DFT results

- clean Cu(111), reaction HfI4 → HfI3* + I* at a full inhibitor layer of acetic acid (bound by AcOH → C2H3O2* + ½ H2; 6.7 per nm²), less one molecule per cell,, 1.48 nm² cell: r²SCAN+rVV10 (remark: not checked against measurements; the inhibitors move aside, over an unknown barrier) reaction energy (from the separated reactants to the adsorbed products) -2.76 eV
- O/diamond(100), coverage 23.7 O nm⁻², adsorbed on the clean 2×1 reconstruction with symmetric dimers, removal of one surface atom as CO(g), 1.01 nm² cell: rev-vdW-DF2//r²SCAN+rVV10 (remark: not checked against measurements; a rebuilt layer, which a real surface needn't reach; an upper bound; r2SCAN+rVV10's magnetism here may be an artefact) removal energy (at the easiest site found, with any ligands taken from the surface) 2.71 eV
- surface step CH3CHO* + O* → CH3CO* + OH* on the (110) face of tungsten: r²SCAN+rVV10//rev-vdW-DF2 (remark: not checked against measurements) reaction energy (each species adsorbed separately) 0.63 eV
- α-Al2O3 (space group R-3c), interstitial Ir, charge -1: DFT-r2SCAN (remark: such values missed their lab check, which had only other elements) initial-state Al 2p binding-energy shift from the perfect crystal (one atom 1.8 Å from the defect's centre) -0.89 eV, initial-state Al 2p binding-energy shift from the perfect crystal (one atom 2.1 Å from the defect's centre, the lower in value of 2 sorts there) -0.80 eV, initial-state Al 2p binding-energy shift from the perfect crystal (one atom 2.1 Å from the defect's centre, the higher in value of 2 sorts there) -0.14 eV, initial-state Al 2p binding-energy shift from the perfect crystal (one atom 2.5 Å from the defect's centre) -0.98 eV, initial-state Al 2p binding-energy shift from the perfect crystal (one atom 2.9 Å from the defect's centre) 0.12 eV, initial-state Al 2p binding-energy shift from the perfect crystal (one atom 3.6 Å from the defect's centre) -0.40 eV
- clean (2 × 1) Si(001) surface, band of the Ge-Si stretch of SiH2 bonded to C and Ge (one mode per cell) at the reacting site after the step SiH3CH3(g) → SiH2CH3* + H* (at neighbouring atoms of two dimers in one row (bare Si and bare Ge)), 2.4 nm² cell: rev-vdW-DF2 (remark: the product may have lower forms) harmonic wavenumber 337 cm-1
- Si-terminated bare CoSi2(111) surface (outermost trilayer Si-Co-Si), surface Co atom (bonded to 7 Si, and to C of the adsorbate; 0.2 Å below the adsorbate-free surface's top heavy atom; one of 2 alike) beside reacted Co2(CO)8 (split into 2 × C4CoO4 (on Co and Si)), coverage 0.91 per nm²: RPBE ΔSCF on r²SCAN+rVV10 geometries (remark: its lab check passed, but had no case like this; its calibration, in a metal, may not carry over; other products may be lower) core-level Co 2p3/2 binding energy (from the Fermi level, calibrated to one measured line) 778.91 eV
- CH3CHCHCH2* → CH2CHCHCH2* + H* on Mo(110): harmonic transition-state theory on r²SCAN+rVV10//rev-vdW-DF2 (remark: the same calculation in rev-vdW-DF2 missed its lab check on barriers) log10 of the forward rate constant in s⁻¹ (200 °C) 10.7, log10 of the forward rate constant in s⁻¹ (300 °C) 11.2, log10 of the forward rate constant in s⁻¹ (400 °C) 11.5, log10 of the backward rate constant in s⁻¹ (300 °C, per site at unit coverages) 5.0
- reaction TiCpCl2* → TiCpCl* + Cl* on Si-terminated C54-TiSi2(111): optB88-vdW//rev-vdW-DF2 (remark: this method puts whole depositions too far uphill) reaction energy (each species adsorbed separately) 0.04 eV
- α-quartz SiO2(0001) with 9.7 Q2 silanols (OH groups) per nm², etch step (*O)2Si(OH)2 + HCl(g) → (*O)SiCl(OH)2 + *OH (HCl breaking the Si-O back bond), 1.44 nm² cell: HSE06-D3(BJ)//r²SCAN+rVV10 (remark: not checked against measurements) adsorption energy before reaction (negative if bound) -0.25 eV, reaction energy (from the separated reactants to the product) 1.00 eV, reaction energy (from the separated reactants to the product, at the best site found) 0.40 eV
- tellurium-I, sodium in an interstitial position (Na_i): DFT-HSE06 (remark: a lower state may be missing; this method missed its lab check) highest stable charge 1 e, lowest stable charge 0.00 e
- missing oxygen atom in the amorphous InGaZnO4 network, 168-atom sample no. 8: HSE06 (relaxed in HSE06) (remark: a learned potential made the glass; not checked against measurements; corrected for the glass's own relaxation; a lower path may be missing) long-range migration barrier from the deepest site (charge +2) 1.52 eV
- electron-induced dipolar dissociation of gaseous GeCl2 into Cl⁻ and GeCl⁺: r²SCAN-D4//ωB97X-D3(BJ) (remark: not checked against measurements) thermochemical threshold energy at 0 K 8.03 eV
- 4H-SiC (P63mc) doped with 7.6×10²⁰ cm⁻³ B (1.56% of the Si sublattice), periodic array of neutral dopants, site beside 4 C (hexagonal), at the undoped r2SCAN lattice, site symmetry 3m, no spin-orbit coupling: LAK on r²SCAN geometries (remark: not checked against measurements; another form is close in energy, and other methods may prefer it) number of free holes per dopant 1
- an O vacancy holding one H in amorphous In-Ga oxide (In:Ga = 2:1), mean over 3 sites with 2 In + 2 Ga around the site: DFT-HSE06 (remark: a learned potential made the glass; not checked against measurements; in r2SCAN it would probably ionise first at some sites) lowest single-hop barrier (charge +1, from H on metal to a hydroxyl) 1.37 eV
- gas-phase dissociation Ti(SiMe3)Cl3 → TiCl3 + SiMe3: r²SCAN-D4//ωB97X-D3(BJ) (remark: not checked against measurements) bond dissociation energy at 0 K 1.89 eV
- neutral As atom interacting with a neutral Re atom in vacuum, lowest electronic state found, head-on collision, by centre-of-mass energy: scalar-relativistic PBE0 (remark: not checked against measurements) distance of closest approach (at 1000 eV) 0.670 Å, distance of closest approach (at 3000 eV) 0.4963 Å
- N3≡Ga• dangling bond near the Si3N4/Al0.25Ga0.75N polar-face interfaces, 0.6 Å into the Al0.25Ga0.75N from interface 1, the metal face, (0001), of Al0.25Ga0.75N against Si3N4, total charge 0, reaction: Ga• + H2 → Ga-H + H: DFT-r2SCAN (remark: one path at one site in one model; the released atom ends up bonded, not free; an end point may not be fully relaxed; more than one step, with one saddle converged; not checked against measurements) reverse barrier 0.05 eV
- scission of surface-bound IrH(CO)3 into surface-bound IrH(CO)2 and CO on Ir(111): RPBE//rev-vdW-DF2 activation barrier from the adsorbed reactant 0.00 eV
- gaseous ZrEtCl2⁻, rearranged, anion of: dichloro(ethyl)zirconium: ωB97M-V//ωB97X-D3(BJ) (remark: a ground state's spin is unsure) ground-state spin multiplicity 1
- the gas-phase reaction Hf(CH3O)(MeCp)2(CH3) + Si(NH2)4 → Hf(NHSi(NH2)3)(CH3O)(MeCp)(CH3) + MeCpH, second reactant: a molecular model of an amino group; surface modeled: silicon nitride; MeCpH: 1-methylcyclopentadiene: ωB97X-D3(BJ) H-C distance (new bond in the second product) 1.11 Å, H-C Mayer bond order (new bond in the second product) 0.92
- fcc Cu(111) / Al4-terminated Pnma Al3Ni(011) junction, listed from the bottom up, matched at 20:2 surface cells, strained by up to 2.1%, each crystal's close-packed rows turned from the last one's by 7°: PBEsol + Landauer transport (remark: the same calculation in r2SCAN missed its lab check on sharp joins of pure metals; an idealized interface) specific resistance 1.19 fΩ m², mean electron reflection probability (incident from the lower Cu) 65.7 %, mean electron reflection probability (incident from the upper Al3Ni) 25.1 %, Landauer conductance per area 0.3811 ×10¹⁵ S/m²
- Ni3Ti-type TiPd3: DFT-r2SCAN lattice constant a 5.507 Å, lattice constant c 8.991 Å [experimental value: a = 5.489, c = 8.964 Å]
- polar orthorhombic (Pca21) HfO2 with Si on 3.12% of the cation sites and Ti on 3.12% of the cation sites, stress-free, one quasi-random Hf30SiTiO64 cell: r²SCAN+rVV10 effective coordination number of O 3.2, mean bond length of O 2.098 Å
- dissociative electron attachment to gas-phase W(NH2)2 forming NH2⁻ and W(NH2): r²SCAN-D4//ωB97X-D3(BJ) (remark: not checked against measurements; a ground state's spin is unsure) thermochemical threshold energy at 0 K 3.67 eV
- Mg at the Σ7 [0001] symmetric tilt grain boundary with (21-30) boundary plane in hcp Ru, substituting for Ru, 1.64 solute atoms per nm²: LAK + Landauer transport (remark: the same calculation in r2SCAN missed its lab check on pure metals' clean boundaries; may not be converged) specific resistance added to the clean boundary's 0.162 fΩ m², specific resistance 0.741 fΩ m², mean electron reflection probability 52.1 %, Landauer conductance per area 0.7037 ×10¹⁵ S/m²
- gaseous Y(MeCp)2⁻, anion of: bis(methylcyclopentadienyl)yttrium: ωB97M-V//ωB97X-D3(BJ) (remark: spin-contaminated) ground-state spin multiplicity 1
- hydrolysis of the Si–N linkage of the SiF2-NH moiety in a ring-shaped silicon nitride model cluster, SiF2NH(SiH2NH)2, in water with H3O⁺ acting as the acid, 3 further explicit waters, etchant at 1 mol/L, associative path: PBE0-D3(BJ)/SMD//B3LYP-D4 (remark: this method missed its lab check; ωB97M-V's Si-N barriers are far below those from measured etch rates) Gibbs energy barrier at 25 °C (largest rise from the reactants or any minimum reached first) 63.9 kJ/mol, log10 of the Eyring rate per bond in s⁻¹ (25 °C, 1 mol/L of etchant) 1.6
- Co on Mo(100) in pseudomorphic registry: DFT-PBEsol (remark: the same calculation in r2SCAN+rVV10 missed its lab check on wetting) energy per atom to add monolayer 1 from the unstrained bulk metal (negative if it wets) -0.30 eV, energy per atom to add monolayer 2 from the unstrained bulk metal 0.34 eV, energy per atom to add monolayer 3 from the unstrained bulk metal 0.26 eV, change in surface energy from the first monolayer, against the bulk metal -0.49 J/m², binding energy per atom of the first monolayer against free atoms (positive if bound) 6.12 eV, energy per atom to bury the first monolayer under the substrate's top layer 0.59 eV
- rupture of the silicon–oxygen bond of the low-k organosilicate model compound Si(CH3)(OH)2-OSiH3 by the H2F3⁻ anion in an aqueous medium, 3 further explicit waters, etchant at 1 mol/L, associative path: ωB97M-V/SMD//B3LYP-D4 (remark: this method missed its lab check) electronic energy of the product complex relative to the separated reactants -53.9 kJ/mol
- gas-phase dissociative ionization e⁻ + AlH2(SMe) → AlH2⁺ + SMe + 2 e⁻: CCSD(T)//ωB97X-D3(BJ) (remark: not checked against measurements) thermochemical threshold energy at 0 K 11.00 eV
- the gas-phase dissociation BMe(OEt) → BMe + OEt: B2GP-PLYP-D3(BJ)//ωB97X-D3(BJ) (remark: not checked against measurements; a structure keeps a stray imaginary mode) bond dissociation energy at 0 K 4.76 eV
- Si-terminated fluorite NiSi2(111) with a flat, clean surface, cut with its top layer 1.55 Å above the next (Si) layer, primitive surface cell: PBEsol + Boltzmann transport (remark: the same calculation in r2SCAN missed its lab check on pure metals) diffuseness 1 - p of electron scattering (share of drift momentum lost, 0 if specular) 0.522, added resistivity times thickness per surface of a thick film 14.77 μΩ cm nm, diffuseness 1 - p of electron scattering (share of drift momentum lost, 0 if specular) (before relaxation) 0.524, added resistivity times thickness per surface of a thick film (if it were fully diffuse) 28.32 μΩ cm nm